tetragonal CoZn in P4/mmm, no. 123; r2SCAN meta-GGA; cell volume per atom 12.1 Å^3/atom
cubic Rh9As8 in Fm-3m, no. 225; r²SCAN+rVV10; cell volume per atom 18.3 Å^3/atom
Ba2EuReO6 in Fm-3m; r2SCAN meta-GGA; cell volume per atom 15.4 Å^3/atom
orthorhombic La4NiN2 in Cmcm, no. 63; r2SCAN meta-GGA; cell volume per atom 22.4 Å^3/atom
rhombohedral CaHgO2 in R-3m, no. 166; HSE06 hybrid DFT; cell volume per atom 17.5 Å^3/atom
monoclinic CeTe2I2 in C2/m, no. 12; r²SCAN+rVV10; cell volume per atom 40.2 Å^3/atom
tetragonal CaWO4 in I41/a, no. 88; r²SCANh; cell volume per atom 12.9 Å^3/atom [experimental value: volume 13.03 Å³/atom (diffraction)]
rhombohedral CdCN2 in R-3m, no. 166; HSEsol; cell volume per atom 12.9 Å^3/atom [experimental value: volume 13.10 Å³/atom (diffraction)]
RbMg6(BF4)F12 in P21/m; r2SCAN meta-GGA; cell volume per atom 12.6 Å^3/atom
YAg2SnTe4 in R-3m; r2SCAN meta-GGA; cell volume per atom 28.6 Å^3/atom
tetragonal LiAlC in P4/nmm, no. 129; r2SCAN meta-GGA; cell volume per atom 11.3 Å^3/atom
Mg11Hg4GeTe16 in C222; HSEsol; cell volume per atom 33.5 Å^3/atom
triclinic ZrTi35N42 in P1, no. 1; r2SCAN meta-GGA; cell volume per atom 10.2 Å^3/atom
CuNiPtTe3 in C2/m; r²SCAN+rVV10; cell volume per atom 22.6 Å^3/atom
trigonal B13C3N12 in P-3m1, no. 164; r2SCAN meta-GGA; cell volume per atom 9.5 Å^3/atom
tetragonal Mn5Pt6Sb5 in I-4, no. 82; r2SCAN meta-GGA; cell volume per atom 19.3 Å^3/atom
trigonal NiIn3 in P-3m1, no. 164; r2SCAN meta-GGA; cell volume per atom 21.6 Å^3/atom
orthorhombic Ir6ZnGa4Al in Immm, no. 71; r2SCAN meta-GGA; cell volume per atom 13.7 Å^3/atom
triclinic Hf3Ti3C2N3 in P1, no. 1; r2SCAN meta-GGA; cell volume per atom 11.9 Å^3/atom
triclinic GdIn3Ga8ClF35 in P1, no. 1; r2SCAN meta-GGA; cell volume per atom 13.1 Å^3/atom
marcasite FeTe2 in Pnnm; r2SCAN meta-GGA; cell volume per atom 21.2 Å^3/atom [experimental value: volume 21.44 Å³/atom (diffraction)]
triclinic La23Se32 in P1, no. 1; r2SCAN meta-GGA; cell volume per atom 27.5 Å^3/atom
orthorhombic Os2IrP6 in Pnnm, no. 58; r2SCAN meta-GGA; cell volume per atom 14.9 Å^3/atom
ThB2C2 in P4/mbm; r2SCAN meta-GGA; cell volume per atom 11.1 Å^3/atom